RhNiAl [Fmmm] by DFT (PBEsol) → volume 14.8 Å³ per atom
Ba<sub>3</sub>NiO<sub>4</sub> [R-3c], -1% [0001] uniaxial strain by DFT (r2SCAN) → volume 18.3 Å³ per atom
9R perovskite barium metasilicate, under biaxial strain of +1.5% in the (0001) plane by hybrid DFT (HSE06) → volume 12.1 Å³ per atom
Ga4BN2P3 [R3m] by DFT (PBEsol) → volume 15.3 Å³ per atom
Ti4SnSiC2 [P-6m2], -1% uniaxial strain along [11-20] by r2SCAN+D3(BJ)-ATM → volume 13.6 Å³ per atom
Ni6AgCu [C2/m] by SevenNet-0 (machine-learned potential) → volume 11.8 Å³ per atom
La<sub>2</sub>IrIn<sub>8</sub> [P4/mmm] by DFT (PBEsol) → volume 24.5 Å³ per atom; vs expt.: volume 24.79 Å³/atom (293 K, diffraction)
YLuIn2Al4 [P4/mmm] by OFR2 → volume 20.0 Å³ per atom